DFT results

Formula	Space group	Functional	Result	expt.
Cl2Te	#5	r²SCAN+rVV10	density 3.82 g/cm^3; atomisation energy per atom 2.19 eV atom⁻¹	-
grumiplucite (Bi2HgS4)	-	HSE	computed smallest direct gap 1.90 eV	band gap = 1.41 eV (powder, diffuse reflectance)